monoclinic Cs2BrClF4 (space group P2/m, No. 10)
functional: r2SCAN+D3(BJ)-ATM
atomic volume: 26 Å³/atom

KLaPbF6 (space group P3)
functional: r2SCAN+rVV10
remark: doubtful
atomic volume: 15 Å³/atom

Cu2ThSb2 (space group P-3m1)
functional: MS1
remark: doubtful: the cell isn't fully relaxed
heat of formation: -0.4 eV per atom

rock-salt cadmium sulphide, +1.5% uniaxial strain parallel to [001]
functional: vdW-DF-C09
E_strained − E_unstrained: 1.879 meV per atom
uniaxial tensile stress (negative in compression): 1.922 GPa

VPt (space group P4/mmm), +1% uniaxial strain along [001]
functional: PET-OMat-S (machine-learned potential)
E_strained − E_unstrained: 1.230 meV per atom
uniaxial tensile stress (negative in compression): 2.769 GPa

monoclinic Ga2S2Se (space group Cc, No. 9)
functional: r²SCAN
remark: without LO-TO splitting
highest optical phonon frequency at Γ: 397 cm⁻¹

AuI (space group C2/m)
functional: DD-RSH-CAM
theoretical smallest valence-to-conduction band gap at the same k-point: 3.001 eV

monoclinic LaY2Cu3O6 (space group C2/m, No. 12)
functional: GGA-PBEsol
directional harmonic mean hole mass ⟨1/mh*⟩⁻¹: 1.795 m_0
arithmetic mean of the Voigt and Reuss shear moduli: 32.19 GPa
Young's modulus E in the Hill approximation: 88.74 GPa
max. Γ phonon freq. (computed cell): 668.7 cm⁻¹
mixing enthalpy with respect to R-3m LaCuO2 and R-3m YCuO2: 8.575 meV per atom
polycrystalline Poisson's ratio ν (Hill average): 0.378

monoclinic V3Zn6Al2Ga (space group C2/m, No. 12)
functional: WC
DOS near EF (about ±0.4 eV): 0.415 states/eV per atom

orthorhombic MnFeInGa (space group Pmmm, No. 47)
functional: GGA-PBEsol
net magnetic moment μ: 1.2 μB per atom

NOIF4 (space group I4cm), at 3 GPa
functional: vdW-DF-cx
atomic volume: 15 Å³/atom

Rb2ClBr (space group P4/mmm)
functional: TPSS
theoretical smallest valence-to-conduction band gap at the same k-point: 4.953 eV

SrMgO2 (space group I41/amd)
functional: r²SCAN
atomic volume: 14 Å³/atom

monoclinic KNaCdS2 (space group P2/c, No. 13)
functional: r²SCAN
mean distance between the sodium site and the 2 closest atoms: 2.589 Å

monoclinic Na2CaCl4 (space group C2/m, No. 12)
functional: r2SCAN+D3(BJ)
low-frequency dielectric constant: 5

ZrPbPtS6 (space group P3m1), on the lattice of ZrSnPtS6
functional: r2SCAN+rVV10
mean nearest-neighbour distance: 2.531 Å
mean distance between the lead site and the 6 closest atoms: 2.633 Å

hexagonal TaAu2 (space group P63/mmc, No. 194)
functional: optPBE-vdW
DOS near EF (about ±0.2 eV): 0.695 states/eV per atom

Ge4SF6 (space group R3), at 6 GPa
functional: HSE06+D3(BJ)
remark: doubtful: it relaxed to a cell whose proportions differ from the given one's by over 8%
atomic volume: 15 Å³/atom

rutile SnO2 (space group P42/mnm), +2.4% biaxial strain in the (110) plane
functional: GGA-PBEsol
lowest q = 0 optical phonon frequency ν_opt (minus sign if imaginary): 124.1 cm⁻¹
mean κ_lat (T = 300 K): 27.77 W/(m·K)
in-plane (⊥ c) lattice thermal conductivity at room temperature: 24.26 W/(m·K)
c-axis component of the lattice thermal conductivity tensor at room temperature: 34.78 W/(m·K)
average lattice thermal conductivity of the isotopically pure crystal at room temperature: 28.87 W/(m·K)
measured: unstrained SnO2 (P42/mnm): thermal conductivity = 30.3 W/(m K) (ceramic, 311 K, 98% SnO2, bulk density 6.62 g/cm3), thermal conductivity = 98 W/(m K) (along c, 300 K); unstrained SnO2 (rutile, P42/mnm): thermal conductivity = 55 W/(m K) (in the basal plane)

trigonal MgH2CdO2Cl2 (space group P3m1, No. 156)
functional: LDA
average ε∞: 3.319
directionally averaged long-wavelength refractive index: 1.822
birefringence n∥ − n⊥ relative to the optic axis: -0.066

tetragonal ordered AlAs0.5Sb0.5 (space group I-42d, No. 122), biaxial ε∥ = +1.2%, (001) plane
functional: GGA-PBEsol
lowest q = 0 optical phonon frequency ν_opt (minus sign if imaginary): 74.04 cm⁻¹
mean κ_lat (T = 300 K): 29.15 W/(m·K)
in-plane (⊥ c) lattice thermal conductivity at room temperature: 29.91 W/(m·K)
c-axis component of the lattice thermal conductivity tensor at room temperature: 27.62 W/(m·K)
average lattice thermal conductivity of the isotopically pure crystal at room temperature: 29.58 W/(m·K)

trigonal Ba3Mg2Cu2As4 (space group P-3m1, No. 164)
functional: PET-OMat-S+D3(BJ) (machine-learned potential)
remark: without LO-TO splitting
highest optical phonon frequency at Γ: 288 cm⁻¹

MAX-phase niobium gallium carbide, (0001)-plane biaxial strain: +1.5%, cell clamped out of plane
functional: LDA
theoretical bandgap: 0.0 eV

MgTiCu2Ga2 (space group P-3m1)
functional: GGA-PBEsol
room-temperature resistivity: 13 μΩ·cm